Computed values

| formula | space group | system | theory | remark | result | experiment |
|---|---|---|---|---|---|---|
| orthorhombic Sn2SSe | Pmn2_1, orthorhombic | pressurized to 6 GPa | rVV10 | - | wavenumber of the lowest-lying optical phonon at the Brillouin zone centre (negative if imaginary) 33.70 cm⁻¹ | - |
| Hf3Ti2Ga3 | P63/mcm | - | BLYP | - | N(E) within ~0.4 eV of EF 0.879 states/eV per atom; spin polarisation in the vicinity of the Fermi level -4.30 %; maximum local spin moment 0.251 Bohr magnetons | - |
| tetragonal ZrHfGeSiS8 | I-4, tetragonal | - | PBE | - | volume per atom 19.3 Å³/atom | - |
| SnZnSeTe | P4/mmm | - | LDA | - | formation enthalpy -0.24 eV per atom | - |
| monoclinic Ni4SiGe3 | Cm, monoclinic | - | MACE-MPA-0 (machine-learned potential) | - | wavenumber of the lowest-lying optical phonon at the Brillouin zone centre (negative if imaginary) 90.05 cm⁻¹ | - |
| cubic Hf2SrPbO6 | Fm-3m, cubic | - | SevenNet-l3i5+D3(BJ) (machine-learned potential) | - | Debye temperature from elastic constants 443.6 K | - |
| rhombohedral AlGaSc2O6 | R3, rhombohedral | - | MACE-MPA-0 (machine-learned potential) | - | bulk elastic modulus 175 GPa | - |
| tetragonal PbTiO3 | P4mm | at 7.5 GPa | PBEsol | - | a-axis lattice constant 3.861 Å; c-axis lattice parameter 3.936 Å; calculated density 8.576 g/cc; mean nearest-neighbor separation 2.017 Å; smallest first-neighbour distance of lead 2.564 Å; distance from Pb to its farthest first-shell neighbor 2.740 Å | PbTiO3 (P4mm) at ambient pressure: density 7.9 g/cm³ (single crystal); PbTiO3 (tetragonal perovskite, P4mm) at ambient pressure: a = 3.895, c = 4.146 Å (298 K) |
| Au2AsPO8 | C2 | +1.5% biaxial strain in the (001) plane, other dimensions held | PBE | - | mean nearest-neighbor separation 1.708 Å; smallest first-neighbour distance of arsenic 1.734 Å; distance from As to its farthest first-shell neighbor 1.738 Å | - |
| tetragonal Ti2LaKSe6 | P4/mmm, tetragonal | - | PBEsol | - | N(E) within ~0.2 eV of EF 0.331 states/eV per atom | - |
| AuAgSb | P4/nmm | - | PBEsol | - | calculated density 11.42 g/cc; mean nearest-neighbor separation 2.790 Å; a-axis lattice constant 4.362 Å; c-axis lattice parameter 6.522 Å; ⟨dNN⟩ (Ag site, 9-fold coordination) 2.950 Å | - |
| trigonal Be2MgN2 | P-3m1, trigonal | - | PBE | - | computed direct gap Eg,dir 5.405 eV | - |
| D022 Ga3Nb | - | pressurized to 15 GPa | PBEsol | - | volume per atom 14.1 Å³/atom | Ga3Nb (I4/mmm) at ambient pressure: volume 15.69 Å³/atom (diffraction) |
| monoclinic NiPtTa2Si4 | Pm, monoclinic | - | PBEsol | - | calculated density 10.40 g/cc; mean nearest-neighbor separation 2.378 Å; a-axis lattice constant 5.586 Å; unit-cell parameter b 3.554 Å; c-axis lattice parameter 5.991 Å; conventional-cell β 102.4 degrees | - |
| AuBiS2 | P3m1 | on the lattice of AuBiSe2 | LDA | - | N(E) within ~0.2 eV of EF 0.242 states/eV per atom; average electron speed at the Fermi level 3.993 10⁵ m/s | - |
| fluorite-type Si2Ni | - | - | PBEsol | - | volume per atom 13.1 Å³/atom | volume 13.17 Å³/atom (diffraction) |
| orthorhombic NbTaC2 | Ama2, orthorhombic | - | PET-OMAD-S (machine-learned potential) | - | shear modulus (VRH average) 119.0 GPa; E_Hill 310.5 GPa; Γ-point frequency of the computational cell's topmost phonon branch 655.8 cm⁻¹; configurational energy relative to the ordered P-6m2 structure containing 25% unlike pairs 0.318 meV/atom | - |
| orthorhombic Al2Co2Fe2O9 | Pbam, orthorhombic | - | r2SCAN | - | maximum local spin moment 3.990 Bohr magnetons | - |
| tetragonal MnNa6O5 | I4mm, tetragonal | - | r2SCAN | - | maximum local spin moment 2.890 Bohr magnetons | - |
| trigonal V2Ag4O7 | P-3m1, trigonal | - | r2SCAN | - | direction-averaged hole mass mh (harmonic mean) 1.754 m_0 | - |
| Li2MgSn | P4/mmm | - | PBE+D3(BJ) | - | wavenumber of the lowest-lying optical phonon at the Brillouin zone centre (negative if imaginary) 134.1 cm⁻¹ | - |
| β′-ZnCu | - | - | RPBE | - | N(E) within ~0.2 eV of EF 0.259 states/eV per atom; average electron speed at the Fermi level 13.34 10⁵ m/s; shear modulus (VRH average) 30.51 GPa; E_Hill 83.15 GPa; C11 108.5 GPa; C12 97.10 GPa | shear modulus 36.9 GPa (298 K, Hill average of single-crystal elastic constants, ultrasonic), C11 129.1 GPa (bcc, single crystal, ordered), C12 109.7 GPa (bcc, single crystal, ordered); ZnCu (bcc): Young's modulus 98.067 GPa (polycrystal) |
| B2 HfCo | Pm-3m | - | WC | not the ground state | average electron speed at the Fermi level 3.648 10⁵ m/s | - |
| calcite-type ZnCO3 | - | under uniaxial strain of -3.6% in the [0001] direction | PBEsol | - | a-axis lattice constant 4.703 Å; c-axis lattice parameter 14.35 Å; calculated density 4.546 g/cc; mean nearest-neighbor separation 1.453 Å; smallest first-neighbour distance of carbon 1.293 Å; distance from C to its farthest first-shell neighbor 1.293 Å | unstrained ZnCO3 (calcite type (smithsonite), R-3c): a = 4.653, c = 15.025 Å (299 K, X-ray diffraction); unstrained ZnCO3 (smithsonite, R-3c): density 4.4 g/cm³ |
| cubic TiSrO3 | Pm-3m, cubic | under uniaxial strain of +1.2% in the [111] direction | PBE0 | - | computed Eg 4.04 eV | unstrained TiSrO3 (Pm-3m): band gap 3.22 eV (ellipsometry) |
| LiC | Immm | +1.2% biaxial strain in the (001) plane | PBEsol | - | computed direct gap Eg,dir 3.519 eV | - |
| rhombohedral SnPt8Sc2Sb | R3m, rhombohedral | pressurized to 3 GPa | PBEsol | - | volume per atom 17.1 Å³/atom | - |
| CuSnO2 | P4mm | on the lattice of CdSnO2 | PBE+D3(BJ) | - | mean nearest-neighbor separation 2.073 Å; ⟨dNN⟩ (Cu site, 4-fold coordination) 2.005 Å | - |
| γ-MoC | - | under uniaxial strain of +0.5% in the [0001] direction | LDA | without LO-TO splitting | highest phonon wavenumber at q = 0 (without LO–TO splitting) 620 cm⁻¹ | - |
| MgZnTe2 | P-4m2 | - | PBEsol | - | volume per atom 30.6 Å³/atom | - |
| tetragonal AlGaMgSe4 | I-4, tetragonal | - | r2SCAN | - | a-axis lattice constant 5.770 Å; c-axis lattice parameter 10.78 Å; calculated density 4.045 g/cc; mean nearest-neighbor separation 2.429 Å; smallest first-neighbour distance of gallium 2.418 Å; distance from Ga to its farthest first-shell neighbor 2.418 Å | - |
| tetragonal Mn4LuAs2 | P4_2/mnm, tetragonal | - | PBE | - | maximum local spin moment 1.600 Bohr magnetons | - |